First-principles data

According to DFT (PBE), Hf2Nb [P-3m1] (at 1 GPa) has a density of states within about 0.2 eV of the Fermi level of 0.970 states/eV per atom.
At the DFT (PBEsol) level, tetragonal TaLiO$_3$ [P4/mbm] shows an electron effective mass of 0.44 electron masses.
According to DFT-LDA, tetragonal TaZrBa$_2$O$_6$ [P4/mmm] has a computed band gap of 0.0 eV.
At the PBE+rVV10L level, monoclinic Pt$_2$VSe$_6$ [C2/m] (biaxially strained by -4.5% in the (001) plane, cell otherwise fixed) shows a magnetic moment of 0.1 μB per atom.
According to DFT (PBE), tetragonal CdRbClI$_2$ [P4/mmm] (external pressure of 4 GPa) (remark: doubtful) has a mean electronic relative permittivity of 4.845 and a long-wavelength refractive index (mean over directions) of 2.201.
According to DFT (PBE), a free-standing 2D crystal of InTe (at the lattice parameters of InSe) has an electron effective mass of 0.34 electron masses.
At the DFT (PBE) level, cubic Ni$_8$Zr$_6$Be$_{15}$ [Fm$\bar{3}$m] shows a largest spin moment on one atom of 0.000 μB.
According to rev-vdW-DF2, trigonal ZnCdSe$_2$ [P$\bar{3}$m1] (at the lattice parameters of CdZnTe$_2$) has a mean distance to the nearest neighbour of 2.618 Å and a mean distance from the Se site to its 4 nearest neighbours of 2.669 Å.
At the CHGNet 0.3.0+D3(BJ) (machine-learned potential) level, cubic Mn$_2$RbKF$_6$ [Fm$\bar{3}$m] (+1.5% biaxial strain parallel to (001)) shows an energy relative to the unstrained cell of 2.483 meV/atom and a mean in-plane stress, positive in tension of 1.645 GPa.
At the DFT (PBEsol) level, tetragonal Hf$_2$N [P4$_2$/mnm] (+0.75% biaxial strain parallel to (001)) shows a volume of 15 Å³ per atom.
At the mBJ level, monoclinic GeSiN$_2$O [Cc] shows a computed band gap of 5.3 eV.
According to WC, hexagonal Li$_3$As [P6$_3$/mmc] (at the lattice parameters of Li$_3$P) has a shear modulus (Hill average) of 37.48 GPa, a Young's modulus (Hill average) of 89.38 GPa, an elastic constant C11 of 119.7 GPa, an elastic constant C12 of 29.75 GPa and an elastic constant C13 of 6.41 GPa.
According to GW (G₀W₀@PBE), tetragonal perovskite TiBaO$_3$ has a computed smallest direct gap of 3.851 eV. In experiments on TiBaO3 (P4mm), the smallest direct gap is 3.05 eV (298 K, optical absorption).
According to DFT (PBE), Rb4Ni6AuSn2 [R-3m] has a lattice constant a of 6.280 Å and a lattice constant c of 29.03 Å.
At the PET-OMat-S (machine-learned potential) level, MnIn2O4 [Fd-3m] (remark: without LO-TO splitting) shows a highest zone-center phonon of 552 cm⁻¹.
At the PET-MAD-S 1.6 (machine-learned potential) level, monoclinic AlGaAsP [Pm] (-4.5% axial strain along [010] at fixed cross-section) shows an energy relative to the unstrained cell of 20.40 meV/atom and a uniaxial stress, positive in tension of -7.011 GPa.
According to DFT (PBEsol), hexagonal CaNa$_4$CS [P$\bar{6}$m2] (sheared by +4.5% between the [11$\bar{2}$0] and [0001] axes) has a mean distance to the nearest neighbour of 2.685 Å, a shortest distance from C to its first shell of neighbours of 2.594 Å and a longest distance from C to its first shell of neighbours of 2.595 Å.
According to DFT (PBEsol), NbCr2Si6 [C222] (-2% biaxial strain in the (001) plane) has a density of states within about 0.2 eV of the Fermi level of 0.466 states/eV per atom, an energy relative to the unstrained cell of 14.30 meV/atom and a mean in-plane stress, positive in tension of -9.333 GPa.
At the PET-MAD-S 1.6 (machine-learned potential) level, orthorhombic Sn$_2$Nb [Fddd] (uniaxial [010] strain of +1%) shows a volume of 23 Å³ per atom. Measurements on unstrained Sn2Nb (Fddd) find a volume of 22.19 Å³/atom (diffraction).
At the WC level, TaNbP2 [P3m1] (remark: doubtful) shows a density of states within about 0.2 eV of the Fermi level of 0.410 states/eV per atom.
At the DFT (r2SCAN) level, zinc-blende TiC [F$\bar{4}$3m] shows an electron effective mass of 0.57 electron masses.
According to DFT (PBEsol), hexagonal In$_2$SrP$_2$ [P6$_3$/mmc] (remark: doubtful: the gap is so narrow that the bands may be inverted) has an electron effective mass of 0.06 electron masses.
According to DFT (PBEsol), orthorhombic TiHf$_4$C$_5$ [Immm] has a formation energy of -1.0 eV per atom.
According to PBE+D3(BJ), trigonal Al$_8$Te$_2$Se$_3$S$_3$ [P3m1] (at the lattice parameters of Ga$_8$Te$_2$Se$_3$S$_3$) has a mean distance to the nearest neighbour of 2.462 Å and a mean distance from the Al site to its 4 nearest neighbours of 2.489 Å.